Crystal & Symmetry & Case & expt. & Theory & Remark & Result \\
\hline
CoSnF6 & I4/m & spins alternating (101) planes & - & DFT-PBEsol & - & average distance from each atom to its closest neighbor 1.992 Å \\
PtCo$_{4}$Al$_{5}$ & P4/m & - & - & DFT-PBEsol & - & net magnetization 0.1 μB per atom \\
Sc$_{2}$ZrPd & P4/mmm & (001) plane strained biaxially by +1% & - & DFT-HSE06 & doubtful: the average over energy may be far from the value at the Fermi level itself, and can even change the other way & density of states N(E) averaged over approximately E$_{F}$ ± 0.2 eV 0.777 states/eV per atom \\
β-AgGaO$_{2}$ & - & biaxially strained by +1% in the (100) plane, cell otherwise fixed & - & DFT-r2SCAN & - & average distance from each atom to its closest neighbor 1.976 Å; shortest Ga–neighbor distance in the first coordination shell 1.852 Å; d$_{max}$ from Ga to its first coordination shell 1.860 Å \\
Ni$_{3}$Si & Fm-3m & lattice parameters set to Fe$_{3}$Si values & - & PBEsol+DMFT & - & largest long-lived d-shell local moment in the paramagnetic state 0.140 Bohr magnetons; max. d-shell μ$_{inst}$ 1.006 Bohr magnetons; effective mass enhancement 1.488 \\
UCd2P2O10 & C2/m & - & - & PBEsol+U & without LO-TO splitting & top zone-centre optical mode 1057 cm⁻¹ \\
Cs$_{3}$TaSe$_{4}$ & I-42m & - & - & MACE-MPA-0 (machine-learned potential) & without LO-TO splitting & top zone-centre optical mode 265 cm⁻¹ \\
C$_{22}$H$_{14}$N$_{2}$ & P2$_{1}$/c & at p = 3 GPa & C22H14N2 (P21/c) at ambient pressure: volume 9.59 Å³/atom (293 K, diffraction) & r²SCAN+D3(BJ)-ATM & - & atomic volume 8 Å^3/atom \\